Simulation summary

formula; symmetry; system; experiment; method; remark; calculated smallest direct gap [eV]
MgV2O6; C2/m; +1.6% uniaxial strain along [100]; -; GGA-PBEsol; -; 2.664
trigonal ClMg2P; P3m1, #156; -; -; GW (G₀W₀@PBE); -; 2.856
trigonal Ba3O9Sn2Zr; P-3m1, #164; lattice parameters set to Sr3ZrSn2O9 values; -; GGA-PBE; -; 3.272
rhombohedral B6N5Sb; R32, #155; -; -; rev-vdW-DF2; -; 0.825
PtSe6SnZr; -; 2D sheet, lattice parameters set to HfZrSnSe6 values; -; HSEsol; -; 1.800
orthorhombic GeO8Si2Sn; Cmm2, #35; uniaxially strained by +1.2% along [100]; -; GGA-PBEsol; -; 2.345
orthorhombic CdSb2; Pna2_1, #33; -; -; GGA-PBE; -; 0.548
trigonal As3GaIn2; P3m1, #156; -; -; r²SCAN; doubtful: the gap is so narrow that the bands may be crossed or inverted; 0.075
tetragonal AlGa6InN8; P-42m, #111; (001) in-plane biaxial strain of -2.4%; -; HSE06@PBE; -; 2.628
rhombohedral AgNaNb2O6; R3, #146; -; -; HSE06@PBE; -; 4.052
LiMgP; Pnma; -; -; GGA-PBEsol; -; 1.407
rhombohedral BaSrTi2O6 (BST50); R3m, #160; (0001) in-plane biaxial strain of -2%; BaSrTi2O6 (alloy, Pm-3m): smallest direct gap 3.96 eV (film, optical transmittance); GW (G₀W₀@PBE); -; 3.343
ideal beta-cristobalite germanium dioxide; -; -; GeO2 (rutile, P42/mnm): band gap 4.6 eV; HSEsol; -; 4.938
monoclinic ordered Sn0.5Si0.5Se2; P2, #3; -; -; PBE+D3; -; 0.917
Ga5AlSb6; P3m1; -1.5% biaxial strain in the (11-20) plane; -; r²SCAN; -; 0.488
ZrHfO4; P-4m2; +1% biaxial strain in the (001) plane; -; GGA-PBE; -; 4.212